[HSE06] tetragonal Ag₂CuTaTe₄ in P4̄2m: magnetic moment per atom = 0.00 Bohr magnetons per atom
[r²SCAN+D4, for the best-conducting or the mean polarisation] trigonal Hg₉Sc₂Ge₄F₂₄ in P3̄: lowest plasmon excitation energy (polarization-averaged or polarized along the best-conducting direction) = 4.27 eV
[r²SCANh] monoclinic Ti₄Ta₂O₁₃ in C2/c (remark: without LO-TO splitting): highest phonon wavenumber at q = 0 (without LO–TO splitting) = 973 1/cm
[r2SCAN] TaW3Si8 in P4/mmm: enthalpy of formation = -0.32 eV per atom
[r²SCAN+U] triclinic KFePtO₄ in P1̄ (remark: without scattering by spins): κ_L along a at 300 K (BTE, r2SCAN+U) = 10.25 W/m·K, b-axis lattice thermal conductivity κ_l at T = 300 K from Boltzmann transport theory at the r²SCAN+U level = 7.62 W/m·K, κ_L along c at 300 K (r2SCAN+U, phonon BTE) = 2.82 W/m·K, largest principal value of the r2SCAN+U BTE lattice thermal conductivity tensor at 300 K = 10.28 W/m·K, average lattice thermal conductivity of the isotopically pure crystal at 300 K (BTE, r2SCAN+U) = 6.78 W/m·K
[r2SCAN] Ba3Ru2O10 in P3 (remark: the magnetic order is undecided): magnetic moment per atom = 0.13 Bohr magnetons per atom
[r²SCAN+U] orthorhombic LiV₂O₅ in Cmc2₁: V/N = 12.5 Å³ per atom [expt.: LiV2O5 (Cmcm): volume = 12.53 Å³/atom (diffraction)]
[HSE06 with independent particles, at long wavelengths] monoclinic CaLaCoPtO₆ in Pc, wavelength: 193: long-wavelength refractive index (HSE06-IPA) = 2.44, static birefringence Δn (HSE06, IPA) = 0.027